Simulation summary

AgMnF3 [Cmcm] by r2SCAN+U => crystal density 5.53 g/cm3, energy relative to competing phases 36 meV/atom
MnSbF8 [Cmcm] by r2SCAN+U+rVV10 => magnetic moment 0.00 Bohr magnetons per atom
BaS3 [P-421m] by HSE06 => theoretical band gap 2.47 eV; vs experiment: BaS3 (P-421m): band gap 2.6 eV (film, 295 K, optical transmission)
KFeSe2 [P21/c], transition: Néel by r2SCAN fit to orders => Curie-Weiss temperature from energy mapping -1997 K, magnon bandwidth W from a fit to the energies of magnetic configurations 258 meV, spin-wave velocity (total-energy mapping) 100.3 km/s
HfIrBe [Pnma] by r²SCAN => crystal density 14.52 g/cm3, energy relative to competing phases 58 meV/atom, cohesive energy of the solid 6.59 eV/atom, N(EF) 0.51 per eV per atom
NaEuTi2O6 [Cm] by r²SCAN => ΔHf -3.13 eV/atom
Ga3AsTe3 [Cm] by r2SCAN+rVV10 => cell volume per atom 28.3 A^3/atom
LaIr2Sn2 [P4/nmm] by r²SCAN => modulus of elasticity in shear 38 GPa, E-modulus 104 GPa
Na3AuPb4 [P-42m] by r2SCAN+rVV10 => ΔHf -0.05 eV/atom
YPt5P [P4/mmm] by r²SCAN => magnetic moment 0.00 Bohr magnetons per atom
GaAl3O6 [R3] by PBE => modulus of elasticity in shear 127 GPa, E-modulus 320 GPa
Cs2CoO3 [Cm] by r2SCAN+U => largest atom-resolved magnetic moment 2.88 μB, magnetization 0.00 T, ferromagnetic stabilization energy relative to the lowest competing magnetic order -6 meV per magnetic atom
Rb2Ni5Se5 [I4/m] by PBEsol => crystal density 5.68 g/cm3, N(EF) 1.20 per eV per atom
RaSrSF2 [P4/nmm] by HSE06 => theoretical band gap 4.40 eV
HfP2S6 [Fdd2] by HSE06 => theoretical direct band gap 3.36 eV
Tc2FeSb [Fm-3m] by PBE => cell volume per atom 15.2 A^3/atom